- rhombohedral BaMgC2O6 (space group R-3c): r²SCAN band gap pressure coefficient -24.5 meV/GPa, theoretical band gap volume deformation potential 1.68 eV, theoretical volume deformation potential of the minimum direct band gap 1.68 eV, K 68.5 GPa; vs lab value: bulk modulus 66.2 GPa (single crystal, single-crystal X-ray diffraction in a diamond-anvil cell)
- orthorhombic GeO (space group P212121): r²SCAN band gap pressure coefficient -164 meV/GPa, theoretical band gap volume deformation potential 4.53 eV, theoretical volume deformation potential of the minimum direct band gap 3.93 eV, K 27.6 GPa
- triclinic Cu2BaSiSeS3 (space group P1): r²SCAN band gap pressure coefficient 26.2 meV/GPa, theoretical band gap volume deformation potential -0.99 eV, theoretical volume deformation potential of the minimum direct band gap 1.04 eV, K 37.7 GPa
- monoclinic SnPdSr2O6 (space group P21/c): r²SCAN band gap pressure coefficient 20.2 meV/GPa, theoretical band gap volume deformation potential -3.22 eV, theoretical volume deformation potential of the minimum direct band gap -3.15 eV, K 159 GPa
- hexagonal Ti3Zn2O8 (space group P63mc): r²SCAN band gap pressure coefficient 0.7 meV/GPa, theoretical band gap volume deformation potential -0.12 eV, theoretical volume deformation potential of the minimum direct band gap -0.38 eV, K 156 GPa
- C3H2AgN3O2 (space group P21/c): r2SCAN+rVV10 band gap pressure coefficient -73.8 meV/GPa, theoretical band gap volume deformation potential 2.04 eV, theoretical volume deformation potential of the minimum direct band gap 2.23 eV, K 27.7 GPa
- triclinic Ti5O8 (space group P1): r2SCAN+U band gap pressure coefficient -13.8 meV/GPa, theoretical band gap volume deformation potential 2.51 eV, d ln M/d ln V 0.34, K 182 GPa
- orthorhombic Nb3NaO8 (space group Pmmn): r²SCAN band gap pressure coefficient 14.0 meV/GPa, theoretical band gap volume deformation potential -0.82 eV, theoretical volume deformation potential of the minimum direct band gap -0.15 eV, K 58.8 GPa
- tetragonal Al2BeSiN4 (space group I-42m): r²SCAN band gap pressure coefficient 0.7 meV/GPa, theoretical band gap volume deformation potential -0.15 eV, theoretical volume deformation potential of the minimum direct band gap -0.15 eV, K 219 GPa
- Mg14CoMnO16 (space group P4/mmm): r2SCAN+U band gap pressure coefficient -21.5 meV/GPa, theoretical band gap volume deformation potential 3.60 eV, d ln M/d ln V 0.04, K 168 GPa
- monoclinic In2CaSi2O8 (space group P21/c): r²SCAN band gap pressure coefficient 32.5 meV/GPa, theoretical band gap volume deformation potential -2.58 eV, K 79.5 GPa
- monoclinic Sr2VO7P (space group Cm): r²SCAN band gap pressure coefficient 23.8 meV/GPa, theoretical band gap volume deformation potential -1.64 eV, theoretical volume deformation potential of the minimum direct band gap -1.57 eV, K 68.8 GPa
- triclinic C10H6CoN6NaO8 (space group P-1): r2SCAN+rVV10 band gap pressure coefficient 38.6 meV/GPa, theoretical band gap volume deformation potential -0.85 eV, theoretical volume deformation potential of the minimum direct band gap -0.87 eV, K 22.1 GPa
- tetragonal MgCaSe2 (space group P4/mmm): r²SCAN band gap pressure coefficient 24.2 meV/GPa, theoretical band gap volume deformation potential -1.39 eV, theoretical volume deformation potential of the minimum direct band gap -3.65 eV, K 57.4 GPa
- Co2V2O7 (space group C2/m): r2SCAN+U band gap pressure coefficient -26.9 meV/GPa, theoretical band gap volume deformation potential 3.06 eV, theoretical volume deformation potential of the minimum direct band gap 3.38 eV, d ln M/d ln V 0.05, K 114 GPa
- orthorhombic RhCeAs (space group Pnma): r²SCAN band gap pressure coefficient -3.7 meV/GPa, theoretical band gap volume deformation potential 0.35 eV, theoretical volume deformation potential of the minimum direct band gap 0.15 eV, d ln M/d ln V 9.06, K 93.5 GPa; vs lab value: bulk modulus 70 GPa (250 K, synchrotron powder XRD in a diamond anvil cell to 2.5 GPa)
- AgPtRhO4 (space group Imma): r²SCAN band gap pressure coefficient 9.1 meV/GPa, theoretical band gap volume deformation potential -1.52 eV, theoretical volume deformation potential of the minimum direct band gap -1.52 eV, K 167 GPa
- tetragonal CuCs5O2Se (space group P4/mmm): r2SCAN+rVV10 band gap pressure coefficient 39.6 meV/GPa, theoretical band gap volume deformation potential -0.92 eV, theoretical volume deformation potential of the minimum direct band gap -0.91 eV, K 23.2 GPa
- monoclinic SrS3O9 (space group P21): r²SCAN band gap pressure coefficient 71.8 meV/GPa, theoretical band gap volume deformation potential -1.92 eV, theoretical volume deformation potential of the minimum direct band gap -2.10 eV, K 26.8 GPa
- monoclinic C7H5AgN2 (space group P21/c): r2SCAN+rVV10 band gap pressure coefficient -238 meV/GPa, theoretical band gap volume deformation potential 3.96 eV, theoretical volume deformation potential of the minimum direct band gap 2.78 eV, K 16.7 GPa
- scheelite-type VGdO4: r²SCAN band gap pressure coefficient 4.9 meV/GPa, theoretical band gap volume deformation potential -0.74 eV, theoretical volume deformation potential of the minimum direct band gap -0.74 eV, d ln M/d ln V 0.02, K 151 GPa; vs lab value: VGdO4 (I41/amd): bulk modulus 114.6 GPa (powder, ultrasonic measurements)
- orthorhombic SmCsGeS4 (space group P212121): r2SCAN+rVV10 (remark: 4f levels left out) band gap pressure coefficient -60.6 meV/GPa, theoretical band gap volume deformation potential 1.56 eV, K 25.7 GPa
- rhombohedral ZnCdTeSe (space group R3m): r2SCAN+rVV10 band gap pressure coefficient 56.5 meV/GPa, theoretical band gap volume deformation potential -3.00 eV, theoretical volume deformation potential of the minimum direct band gap -3.00 eV, K 53.0 GPa
- trigonal AgTmP2Se6 (space group P-31c): r2SCAN+rVV10 (remark: 4f levels left out) band gap pressure coefficient -74.2 meV/GPa, theoretical band gap volume deformation potential 1.76 eV, theoretical volume deformation potential of the minimum direct band gap 1.20 eV, K 23.8 GPa